Simulation summary

compound  symmetry  case  method  result  lab value
SnZnSe2  I4/mcm  -  PBE  density of states within about 0.4 eV of the Fermi energy 0.396 states/eV per atom  -
α-iron  -  -  r2SCAN+rVV10  elastic constant C12 152.9 GPa; elastic constant C44 104.5 GPa; maximum local spin moment 2.757 μ_B  C12 = 141 GPa (α, bcc, single crystal, 298 K), C44 = 116 GPa (α, 298 K), ordered moment = 2.2 μB (for Fe, neutron scattering)
Cd2Mn3O8  C2/m  +3% biaxial strain in the (010) plane  PBEsol+U  maximum local spin moment 2.995 μ_B  -
Y3Sc4GaN8  Pmmm  -  PBEsol  frequency of the lowest Γ-point optical mode (negative values denote imaginary frequencies) -91.76 cm^-1  -